Calculated properties

HgPNI2 in Amm2 was studied in HSE06@PBE, where its theoretical energy band gap equals 1.88 eV.
Within r2SCAN, orthorhombic zirconium titanate in No. 59 is found to have a theoretical energy band gap of 2.69 eV. In the lab, ZrTiO4 (alloy, Pbcn) shows a band gap of 3.65 eV (diffuse reflectance at room temperature).
Within r2SCAN+D4, rhombohedral KLaNBr in No. 160 ((112̄0) biaxial strain, ε = -0.8%) is found to have a theoretical energy band gap of 2.56 eV.
Within GLLB-SC, tetragonal InPS₄ in No. 82 (ε_[100] = +3%, uniaxial) is found to have a theoretical energy band gap of 4.04 eV. In the lab, unstrained InPS4 (I-4) shows a band gap of 3.44 eV.
Within HSE06@PBE, Ga3PAs2 in P3m1 (at 4 GPa) is found to have a theoretical energy band gap of 1.39 eV.
Within r2SCANh, rhombohedral Sc₂BiAlO₆ in No. 146 is found to have a theoretical energy band gap of 3.60 eV.
Within LDA, monoclinic SnSi₃O₈ in No. 12 is found to have a theoretical energy band gap of 3.49 eV.
rhombohedral Pb₃HgMgTe₅ in No. 160 was studied in PBE, where its theoretical energy band gap equals 0.00 eV.
Within AM05, orthorhombic Fe₂Co₃PtNi₂ in No. 47 is found to have a theoretical energy band gap of 0.00 eV.
Within HSE06@PBE, monoclinic Si₂GeO₆ in No. 5 ((001) biaxial strain, ε = +1.5%) is found to have a theoretical energy band gap of 6.43 eV.
rhombohedral In₂Ga₃PSb₄ in No. 160 ((101̄0) biaxial strain, ε = -3%) was studied in WC, where its theoretical energy band gap equals 0.00 eV.
Ga6PAs5 in P3m1 (+2.4% biaxial strain in the (10-10) plane) was studied in PBEsol, where its theoretical energy band gap equals 0.15 eV.
Within PBE0, orthorhombic copper iron tin sulphide in No. 42 (ε_[100] = +1.5%, uniaxial) is found to have a theoretical energy band gap of 1.89 eV. Experiment gives unstrained Cu2FeSnS4 (tetragonal stannite, I-42m) a band gap of 1.39 eV (powder, UV-Vis-NIR absorption).
tetragonal CdZnHg₂Te₄ in No. 111 (+3% uniaxial deformation along [001], cell otherwise fixed) was studied in PBEsol, where its theoretical energy band gap equals 0.00 eV.
Within GW (G₀W₀@PBEsol), anatase-type zirconium(IV) oxide (ε_[001] = +3%, uniaxial) is found to have a theoretical energy band gap of 5.91 eV. Experimentally, unstrained ZrO2 (P21/c) has a band gap of 5.5 eV.
Within PBE, orthorhombic Ti₂CN in No. 25 ((100) biaxial strain, ε = -1.2%) is found to have a theoretical energy band gap of 0.00 eV.
GeTiO3 in R-3 (-1% biaxial strain in the (0001) plane) was studied in HSEsol, where its theoretical energy band gap equals 1.99 eV.
cubic lead monosulfide in No. 225 (using the BaS cell parameters) was studied in HSE06@PBE, where its theoretical energy band gap equals 1.43 eV. In the lab, unstrained PbS (phase not stated) shows a band gap of 0.41 eV (bulk value).
Within vdW-DF-cx, rhombohedral copper metastannate in No. 155 is found to have a theoretical energy band gap of 0.00 eV.
Within HSE06@PBE, rhombohedral YAlN₂ in No. 166 is found to have a theoretical energy band gap of 1.83 eV.
orthorhombic In₂Ga₂P₃As in No. 25 was studied in HSE06@PBE, where its theoretical energy band gap equals 1.31 eV.
Within HSE06, tetragonal MgCdGe₂O₄ in No. 99 is found to have a theoretical energy band gap of 1.41 eV.
orthorhombic GeHf₂O₆ in No. 21 was studied in HSE06@PBE, where its theoretical energy band gap equals 6.01 eV.
orthorhombic BaPbHfZrO₆ in No. 47 ((001) biaxial strain, ε = -1.5%) was studied in PBE, where its theoretical energy band gap equals 3.50 eV.
Within HSE06, tetragonal platinous oxide in No. 131 is found to have a theoretical energy band gap of 0.95 eV. In experiments on PtO (phase not stated), the band gap is 1.3 eV (anodic passive film on the metal).
Within HSE06@PBE, tetragonal BaPt₂S₃ in No. 92 is found to have a theoretical energy band gap of 1.96 eV.
trigonal InGa₃Te₂Se₂ in No. 156 was studied in PBE+D3(BJ), where its theoretical energy band gap equals 0.37 eV.
trigonal Al₄Se₃S in No. 156 (using the Ga₄Se₃S cell parameters) was studied in revPBE+D3(BJ), where its theoretical energy band gap equals 1.09 eV.
Within PBEsol, monoclinic caesium dihydrogen phosphate in No. 11 (ε_[001] = -1.5%, uniaxial) is found to have a theoretical energy band gap of 5.31 eV.
rhombohedral Sn₂GeSi in No. 160 was studied in HSE06, where its theoretical energy band gap equals 0.24 eV.
Within PBE, trigonal Hg₃S₂Se in No. 156 (at p = 4 GPa) is found to have a theoretical energy band gap of 0.00 eV.
orthorhombic palladium ditelluride in No. 61 was studied in rVV10, where its theoretical energy band gap equals 0.00 eV. Experiment gives PdTe2 (P-3m1) a band gap of 0 eV (a metal, no gap).